We ran r2SCAN on tetragonal TiGe in P4/nmm (remark: doubtful: it includes the strain energy of another functional's geometry) and found that its formation energy is -0.43 eV/atom.
When monoclinic Ge₅C₃ in Cm is calculated with PBEsol, the density of states within about 0.2 eV of the Fermi level is 0.122 states/eV per atom.
When anatase-type ZrO₂ (+3% strain along [001], no Poisson relaxation) is calculated with rigid-ion Morse (force field), the energy relative to the unstrained cell is 8.978 meV/atom and the uniaxial stress, positive in tension is 6.667 GPa.
When 2H-SiC in P6₃mc is calculated with PET-MAD-S 1.6 (machine-learned potential), the volume is 10.4 Å³/atom. As measured, it has a volume of 10.34 Å³/atom (diffraction).
When BCT-ZnO is calculated with PBE (remark: without LO-TO splitting), the highest zone-center phonon frequency is 550 cm-1. Experimentally, ZnO (P63mc) has a highest zone-centre phonon of 551.7 cm⁻¹ (single crystal, 10 K, inelastic neutron scattering).
We ran r2SCAN on cubic perovskite CdKF₃ (external pressure of 1.5 GPa) and found that its volume is 16.7 Å³/atom. As measured, CdKF3 (Pnma) at ambient pressure has a volume of 16.13 Å³/atom (diffraction).
When orthorhombic PtTiSi in Pnma is calculated with PBE (remark: doubtful: it includes the strain energy of another functional's geometry), the formation energy is -0.98 eV/atom.
When orthorhombic GeSi₂O₆ in C222 (uniaxially strained by -1.5% along [001]) is calculated with PBE+D3(BJ), the volume is 14.6 Å³/atom.
We ran HSE06 on monoclinic ordered Hf₀.₅Ti₀.₅I₄ in P2 and found that its theoretical band gap is 1.87 eV.
We ran HSE06@PBE on scheelite ZrGeO₄ (uniaxially strained by +1.5% along [001]) and found that its theoretical smallest direct gap is 6.147 eV.
We ran PET-MAD-S 1.6+D3(BJ) (machine-learned potential) on ferroelectric LiNbO3 in R3c (+2% uniaxial strain along [11-20]) and found that its volume is 10.5 Å³/atom. In experiments on unstrained LiNbO3 (R3c), the volume is 10.55 Å³/atom (diffraction).
When tetragonal Co₂Mn₆CN in P4/mmm is calculated with PBE, the formation energy is 0.00 eV/atom.
When Pb2ZrNbO6 in I4mm is calculated with PBE, the density of states within about 0.2 eV of the Fermi level is 0.375 states/eV per atom.
When ZnTe in F-43m (+1.5% biaxial strain in the (110) plane) is calculated with PBEsol, the density is 5.631 g/cm³, the mean distance to the nearest neighbour is 2.637 Å, the shortest distance from Zn to its first shell of neighbours is 2.637 Å, the longest distance from Zn to its first shell of neighbours is 2.652 Å and the strain normal to the (110) plane is -1.015 %. In experiments on unstrained ZnTe (zincblende, F-43m), the density is 5.72 g/cm³ (300 K).
When trigonal ordered MgCl₁.₅Br₀.₅ in P3m1 is calculated with PET-MAD-S 1.6+D3(BJ) (machine-learned potential), the elastic constant C44 is 7.89 GPa.
When orthorhombic PdK₂Br₃Cl in Amm2 is calculated with r2SCAN, the volume is 32.6 Å³/atom.